Computed values

According to N12-SX, AlBN2 [R3m] has a calculated minimum direct band gap of 5.178 eV.
According to rev-vdW-DF2, Zr4C3N [Pm-3m] has a V/N of 12.9 Å3/atom.
At the PBEsol level, ZnTiZr4 [P4/mmm] shows a C33 of 132.8 GPa, a C44 of 44.77 GPa, a Hill-averaged Poisson ratio of 0.354, a vL (polycrystal) of 4.703 km s⁻¹, a transverse acoustic velocity vT in polycrystalline form of 2.237 km s⁻¹ and a Debye temperature from elastic wave velocities of 276.5 K.
According to r2SCAN, RhLaSi [P4/nmm] (remark: doubtful: it relaxed to a cell whose proportions differ from the given one's by over 8%) has a C33 of 29.95 GPa, a C44 of 32.14 GPa, a Hill-averaged Poisson ratio of 0.204, a vL (polycrystal) of 3.804 km s⁻¹, a transverse acoustic velocity vT in polycrystalline form of 2.318 km s⁻¹ and a Debye temperature from elastic wave velocities of 271.8 K.
At the r2SCAN level, L21 AlCu2Ti (biaxially strained by -0.8% in the (001) plane) shows a crystallographic density Dx of 6.297 g/cc, a mean nearest-neighbor separation of 2.586 Å, a distance from titanium to the closest atom in its first coordination shell of 2.586 Å, a longest Ti–neighbour distance in the first coordination sphere of 2.586 Å and an ε⊥ (normal to the (001) plane) of 1.205 %.
According to MACE-MPA-0 (machine-learned potential), AuLiH2 [R-3m] has a bulk elastic modulus of 29 GPa.
According to HSE06+D3, VYS4 [P-1] (3 GPa) has a calculated energy gap of 2.17 eV.
According to PBEsol, InSc4GaN6 [P3m1] has a Debye temperature from elastic wave velocities of 721.5 K.
At the MACE-MPA-0 (machine-learned potential) level, MgCaSrPAs [Cmc21] shows a shear modulus (VRH average) of 29.59 GPa, an E_VRH of 73.24 GPa, a Hill-averaged Poisson ratio of 0.238, a vL (polycrystal) of 5.092 km s⁻¹, a transverse acoustic velocity vT in polycrystalline form of 2.987 km s⁻¹ and a Debye temperature from elastic wave velocities of 333.5 K.
According to r2SCAN, Nb2WMo [P4mm] has a (ρλ)_ab of 6.887 10⁻¹⁶ Ω m² and a product of resistivity and electron mean free path along the c direction of 8.046 10⁻¹⁶ Ω m².
At the PBEsol level, AuNa2KS2 [Pnnm] shows a crystallographic density Dx of 3.450 g/cc, a mean nearest-neighbor separation of 2.572 Å, a cell parameter a of 6.794 Å, a unit-cell edge length b of 10.69 Å, a unit-cell edge length c of 4.588 Å and a ⟨dNN⟩ (S site, 4-fold coordination) of 2.593 Å.
At the rVV10 level, MoO3-II [P21/m] (+1.5% biaxial strain in the (001) plane) shows a calculated energy gap of 2.05 eV. In experiments on unstrained MoO3 (orthorhombic alpha-MoO3, Pnma), the band gap is 3.2 eV.
At the GAM level, ordered Mg0.125Hg0.875S0.125Se0.875 [P3m1] shows a V/N of 31.6 Å3/atom.
At the LDA (VWN) level, CuRhZrSc [F-43m] (biaxially strained by +2.25% in the (001) plane) shows an electronic DOS in a window of about ±0.2 eV centered on the Fermi energy of 0.785 states/eV per atom and an average band velocity magnitude at EF of 3.733 10⁵ m/s.
According to PBEsol, RbAu2PS4 [I222] has a lowest optical phonon frequency at Γ (imaginary shown as negative) of 19.79 cm^-1, an average ε∞ of 5.819 and a n_avg (long-wavelength limit, mean over directions) of 2.412.
According to LDA, MgK2GeSe4 [I-42m] (biaxially strained by +3.6% in the (110) plane) has a strain energy per atom of 12.02 meV atom⁻¹ and a ⟨σ∥⟩ (tension positive) of 2.012 GPa.